DFT results

K2NiO2 (No. 139); PET-OMat-S (machine-learned potential); V/N: 20.6 Å³/atom; vs measured: volume 20.06 Å³/atom (diffraction)
BrMgN3Zr2 (No. 123); optB86b-vdW; V/N: 14.3 Å³/atom
NiAs-type AsTi (No. 194), starting from the NiAs-type structure; r²SCAN; V/N: 17.7 Å³/atom
ordered Hg0.5Zn0.5Se (No. 186); r²SCAN; V/N: 26.0 Å³/atom
GeSe (No. 186); PET-OMAD-S (machine-learned potential); V/N: 26.8 Å³/atom; vs measured: GeSe (Pnma): volume 22.91 Å³/atom (diffraction)
Al4Sr (No. 139); PET-MAD-S 1.6 (machine-learned potential); V/N: 22.2 Å³/atom
CoCuAl2 (P4/mmm), +1.5% uniaxial strain along [100]; PBE; V/N: 12.5 Å³/atom
Ni4Pt3 (No. 12), (010)-layered antiferromagnetic order; PBE; V/N: 13.1 Å³/atom
ordered Sc0.5Al0.5N (No. 156), under an applied pressure of 3 GPa; PBE; V/N: 12.3 Å³/atom
Cl4Hf (No. 13), +0.75% (001) biaxial strain; LDA; V/N: 24.9 Å³/atom; vs measured: unstrained Cl4Hf (P2/c): volume 27.35 Å³/atom (diffraction)
wurtzite MgTe (No. 186); SevenNet-0+D3(BJ) (machine-learned potential); V/N: 33.0 Å³/atom; vs measured: volume 33.00 Å³/atom (diffraction)
CMo2N3Ta2 (No. 123), under an applied pressure of 8 GPa; PET-MAD-S 1.6 (machine-learned potential); V/N: 10.2 Å³/atom
Bi2FeMnO6 (No. 123), under an applied pressure of 8 GPa; SevenNet-0 (machine-learned potential); V/N: 11.7 Å³/atom
HfTi3N2 (Pmn21); PET-OMAD-S (machine-learned potential); V/N: 12.8 Å³/atom
rock-salt MgO, under an applied pressure of 3 GPa; PET-OMAD-S (machine-learned potential); V/N: 9.2 Å³/atom; vs measured: MgO (Fm-3m) at ambient pressure: volume 9.33 Å³/atom (298 K, diffraction)
CsLa2CAs (P4mm); PBE; V/N: 38.6 Å³/atom
Sn2Ge3Si7 (Cm), -1.5% uniaxial strain along [001]; r²SCAN; V/N: 22.6 Å³/atom
ThCu4Al8 (I4/mmm); PBEsol; V/N: 15.3 Å³/atom
Co2NiSi6 (No. 139), -2.4% (001) biaxial strain; PET-OMat-S (machine-learned potential); V/N: 12.7 Å³/atom
orthorhombic BaO3Ti; PBEsol; V/N: 12.8 Å³/atom; vs measured: volume 12.85 Å³/atom (diffraction)
CCrNNb (No. 156), +3% (11-20) biaxial strain; PBEsol; V/N: 9.9 Å³/atom
WMoSe3Te (P3m1), +2% biaxial strain in the (0001) plane; PET-MAD-S 1.6+D3(BJ) (machine-learned potential); V/N: 22.5 Å³/atom
Pb2SeSnTe2 (No. 44), -0.8% (010) biaxial strain; PBEsol; V/N: 30.5 Å³/atom
Ge4Ni3Pd (No. 6), uniaxial strain ε = -0.75% along [001]; SevenNet-0 (machine-learned potential); V/N: 14.4 Å³/atom
GeHfN8Si4 (No. 82), -1.5% (001) biaxial strain; GFN1-xTB (tight binding); V/N: 11.2 Å³/atom
AgCl5Li4 (No. 166); PET-OMAD-S (machine-learned potential); V/N: 17.1 Å³/atom
FTl (No. 221); PBE; V/N: 20.1 Å³/atom; vs measured: FTl (Pma2): volume 20.52 Å³/atom (diffraction)
ordered Sn0.5Ge0.5O2 (No. 109); PBE; V/N: 11.2 Å³/atom
RuPt (P4/mmm), -1.6% biaxial strain in the (001) plane; LDA; V/N: 13.6 Å³/atom
FeGd3O6 (No. 36); PBE+U; V/N: 14.3 Å³/atom
paraelectric LiNbO3; PET-OMAD-S (machine-learned potential); V/N: 10.6 Å³/atom; vs measured: volume 10.29 Å³/atom (diffraction)
AlBN2 (No. 187), under an applied pressure of 4 GPa; MACE-MPA-0+D3(BJ) (machine-learned potential); V/N: 10.7 Å³/atom